## In7P4As3 (R3m)
HSE06 results
calculated energy band gap: 0.8 eV

## Pb₅Cd₃O₈ (Cm, No. 8), in the unit cell of Sr₃Pb₅O₈
HSE06 results
calculated smallest direct gap: 2.448 eV

## alpha-ZrBaP₂O₈ (C2/m, No. 12)
PBEsol results
calculated smallest direct gap: 4.427 eV

## Pb₄CdS₄Se (R3m, No. 160), [112̄0] axis strained uniaxially by +1.5%
HSE06 results
calculated smallest direct gap: 1.024 eV

## GaCu₂Zr (P6₃/mmc, No. 194)
PET-MAD-S 1.6 (machine-learned potential) results
E_f: -0.4 eV atom⁻¹

## CoTa₂ (I4/mcm, No. 140), [001] axis strained uniaxially by +1.6%
PBEsol results
volume per atom: 15 A^3/atom
measured: unstrained CoTa2 (I4/mcm): volume = 15.49 Å³/atom (diffraction)

## ZrTe (P-6m2), -1.2% uniaxial strain along [11-20]
r2SCAN results
volume per atom: 24 A^3/atom
measured: unstrained ZrTe (P-6m2): volume = 23.63 Å³/atom (diffraction)

## NiBaCl₆ (R3̄m, No. 166), pressure: 2 GPa
HSE06 results
lowest photon energy hν with α ≥ 10 μm⁻¹: 1.581 eV
spectral reflectance at 589 nm: 37.20 %
optical constant n at 589 nm: 3.268
Im(ñ) at 589 nm: 1.612
optical constant n at 193 nm: 1.384
Im(ñ) at 193 nm: 0.053